DFT results

We ran r2SCAN on the Ba-Sc-Zn compound BaScZn [P4/mmm, No. 123] and found that its mean atomic volume is 29.4 Å3/atom.

We ran rVV10 on Sb4S3SeTe2 [R3m] (remark: doubtful: the gap is so narrow that the bands may be inverted) and found that its hole eff. mass (directional harmonic avg.) is 0.254 m_e.

When Pb2CdSe2Te [P-3m1] is calculated with CAM-B3LYP+SOC, the mean atomic volume is 29.3 Å3/atom.

When GaAl3PSb3 [Pm, No. 6] is calculated with r2SCAN, the effective mass of electrons is 0.20 m_e.

When Hf3ZrGe4Sb4 [I4mm, No. 107] (at 3 GPa) is calculated with PET-OMat-S (machine-learned potential), the mean atomic volume is 20.5 Å3/atom.

We ran PBEsol on NbSi2 [Cmcm] and found that its mean atomic volume is 14.8 Å3/atom. In experiments on NbSi2 (P6222), the volume is 14.60 Å³/atom (diffraction).

When half-Heusler TiIrSb is calculated with r2SCAN, the minimum optical phonon frequency ω_min at the Γ point (imaginary modes negative) is 192.6 cm^-1.

When the strontium hafnium lead oxide Sr4HfPbO8 [P2/m, No. 10] (+6.75% shear strain between [001] and [010]) is calculated with HSE06, the calculated lowest direct band-gap energy E_dir is 3.444 eV, the energy difference ΔE with respect to the unstrained lattice is 14.16 meV per atom and the shearing stress is 4.421 GPa.

We ran PET-OMAD-S (machine-learned potential) on Ba2Zn2Sb2O [P63/mmc, No. 194] and found that its Voigt–Reuss–Hill shear modulus is 26.73 GPa, its Hill Young's modulus EH is 67.42 GPa, its elastic modulus C11 is 85.65 GPa, its elastic modulus C12 is 42.51 GPa, its elastic modulus C13 is 27.90 GPa and its elastic modulus C33 is 64.55 GPa.

We ran HSE06 on the Nb-V-W compound NbVW2 [F-43m, No. 216] (remark: without LO-TO splitting) and found that its highest optical phonon frequency at Γ is 282 cm^-1.

We ran r2SCAN on the potassium iridium oxide KIrO2 [P63/mmc, No. 194] and found that its minimum optical phonon frequency ω_min at the Γ point (imaginary modes negative) is 52.21 cm^-1, its κl,avg (300 K) is 47.47 W/m-K, its 300 K lattice thermal conductivity (LTC) transverse to the c axis is 68.28 W/m-K, its κL,c(300 K) is 5.827 W/m-K and its mean phonon thermal conductivity κph at 300 K, excluding phonon-isotope scattering is 50.89 W/m-K.

We ran PET-OMAD-S (machine-learned potential) on the magnesium platinum zinc germanide Mg3PtZn3Ge2 [P-62m, No. 189] and found that its K0 is 80 GPa.

When BaAsF [Cmcm, No. 63] (+2% biaxial strain in the (001) plane) is calculated with r2SCAN, the energy difference ΔE with respect to the unstrained lattice is 5.867 meV per atom and the mean biaxial stress (tension positive) is 1.899 GPa.

When Sr3GaPO3 [P63/mmc] is calculated with r2SCAN, the minimum optical phonon frequency ω_min at the Γ point (imaginary modes negative) is -158.5 cm^-1.

When the magnesium sulfide MgS [Pmmn, No. 59] is calculated with PBEsol (remark: without LO-TO splitting), the highest optical phonon frequency at Γ is 419 cm^-1. In experiments on MgS (Fm-3m), the highest zone-centre phonon is 240 cm⁻¹ (infrared spectroscopy).

We ran r2SCAN on the Pt-Cd compound Pt5Cd [P4/mmm, No. 123] and found that its formation energy per atom is -0.12 eV/atom.